formula  space group  system  method  mean atomic volume [Å³ per atom]  expt.
SrBi2  Cmcm  -  r²SCAN  34.1  -
thorianite (ThO$_{2}$)  -  -1% biaxial strain in the (001) plane  SevenNet-l3i5 (machine-learned potential)  14.6  unstrained ThO2 (Fm-3m): volume = 14.57 Å³/atom (diffraction)
HfGe$_{2}$SiO$_{8}$  Pmm2, orthorhombic  -  PBE+D3(BJ)  10.9  -
Zr$_{2}$CN  P4/mmm, tetragonal  -  LDA  12.1  -
Sr$_{2}$TiSnO$_{6}$  I4/m, tetragonal  -  MACE-MPA-0 (machine-learned potential)  12.9  -
Na2YAuCl6  Fm-3m  -  PET-OMat-S (machine-learned potential)  30.2  -
GaAlNAs  P3m1  +2.4% uniaxial strain along [11-20]  MACE-MPA-0 (machine-learned potential)  16.3  -
InIO$_{3}$  P6$_{3}$, hexagonal  -  PBEsol  15.1  -